Computed values

Calculations on MoReSe$_{4}$ in #187 with rVV10 yield a D(E$_{F}$) of 0.551 states/eV per atom, a near-E$_{F}$ spin polarization of 25.10 % and a maximum spin magnetic moment on a single atom of 0.431 μ_B. With PBEsol+U, we obtain for a freestanding sheet of Cr$_{2}$I$_{2}$ClBr$_{3}$ (in-plane strain: +0.5%, biaxial) a net magnetization of 0.8 μB/atom. Calculations on W$_{3}$Mn$_{20}$C$_{6}$ in #225 with DFT (PBE) yield a lattice parameter a of 10.52 Å. Calculations on Sr$_{2}$BiTaO$_{6}$ in #25 with rev-vdW-DF2 yield a formation energy per atom of -2.6 eV atom⁻¹. With DFT (PBEsol), we obtain for Au$_{4}$PbSiP$_{2}$As$_{2}$ in #38 a crystal density of 10.12 g/cm^3, an average nearest-neighbour interatomic distance of 2.383 Å, a lattice parameter a of 10.58 Å, a b-axis lattice constant of 3.351 Å, a lattice parameter c of 11.43 Å and an average As-site bond length (6 nearest neighbors) of 2.571 Å. With PBE+U, we obtain for Sr$_{3}$Co$_{2}$O$_{5}$F$_{2}$ in #139 a lattice parameter a of 3.810 Å and a lattice parameter c of 22.07 Å. With vdW-DF-C09, we obtain for HfZrO3Se in Pmm2 a volume per atom of 16 A^3/atom. Calculations on Li$_{8}$HfO$_{6}$ in #148 with SevenNet-0 (machine-learned potential) yield a volume per atom of 9 A^3/atom. Calculations on TiAgAl2 in P4/mmm with EAM (force field) (remark: doubtful: it relaxed to a cell whose proportions differ from the given one's by over 8%) yield a Hill-averaged shear modulus G$_{H}$ of 22.20 GPa, a modulus of elasticity (Hill average) of 61.18 GPa, an elastic constant C$_{11}$ of 108.7 GPa, an elastic constant C$_{12}$ of 85.26 GPa, an elastic constant C$_{13}$ of 70.93 GPa and an elastic constant C$_{33}$ of 90.64 GPa. Calculations on ordered W$_{0.25}$Mo$_{0.75}$Te$_{2}$ in #25 (biaxially strained by -2% in the (010) plane) with rVV10 yield a strain-induced change in total energy of 9.469 meV/atom and an average in-plane normal stress (+ tensile, − compressive) of -2.937 GPa. With r2SCAN meta-GGA, we obtain for Ti$_{2}$CN in #65 (applied [100]–[010] shear of +4.5%) an average nearest-neighbour interatomic distance of 2.093 Å, a shortest Ti–X distance (X in the first shell) of 2.078 Å and a largest Ti–ligand distance in the first coordination shell of 2.235 Å. Calculations on NiRhCo$_{2}$ in #166 (lattice parameters set to IrRhCo$_{2}$ values) with DFT (PBE) yield a net magnetization of 1.2 μB/atom. Calculations on AuCu$_{3}$Sn$_{4}$ in #10 (biaxially strained by +1.6% in the (001) plane) with PBEsol+D3 yield an electronic density of states near the Fermi level (within about 0.2 eV) of 0.354 states/eV per atom. When Al2O3 (R-3c) is measured, the volume is 8.50 Å³/atom (diffraction). With r2SCAN+SOC, we obtain for Al$_{2}$O$_{3}$ in #160 a volume per atom of 9 A^3/atom. With DFT (PBE), we obtain for ordered Sn$_{0.5}$Ge$_{0.5}$S in #8 (remark: without LO-TO splitting) a top zone-centre optical mode of 237 cm-1. With DFT (PBE), we obtain for D023 MnPd$_{3}$ in #139 (ferromagnetic order) (remark: doubtful) an electronic density of states near the Fermi level (within about 0.4 eV) of 0.824 states/eV per atom and a near-E$_{F}$ spin polarization of -0.82 %. With MACE-MPA-0 (machine-learned potential), we obtain for MgCdTi$_{4}$O$_{8}$ in #216 a bulk modulus K of 157 GPa. Calculations on PbSi$_{4}$C$_{5}$ in #160 with GFN1-xTB (tight binding) yield an electron effective mass m* of 0.73 mₑ. Calculations on Pr$_{2}$SnAu$_{2}$ in #127 with DFT (PBEsol) yield a volume per atom of 24 A^3/atom. With PET-OMat-S (machine-learned potential), we obtain for WHfSi2O8 in Imm2 a volume per atom of 10 A^3/atom. Calculations on GeSi4C5 in I-4m2 with PET-OMat-S (machine-learned potential) yield a formation energy per atom of -0.1 eV atom⁻¹. With PBE+U, we obtain for BaAgVF$_{7}$ in #5 a volume per atom of 16 A^3/atom. Calculations on Co4Ni4Si3Ge in Pm (+2% uniaxial strain along [010], other dimensions held) with PET-OMat-S (machine-learned potential) yield a strain-induced change in total energy of 4.574 meV/atom and a σ$_{uniaxial}$ (tensile > 0) of 6.540 GPa. With DFT-LDA, we obtain for Nb$_{4}$PtZn in #12 an electronic density of states near the Fermi level (within about 0.2 eV) of 0.867 states/eV per atom.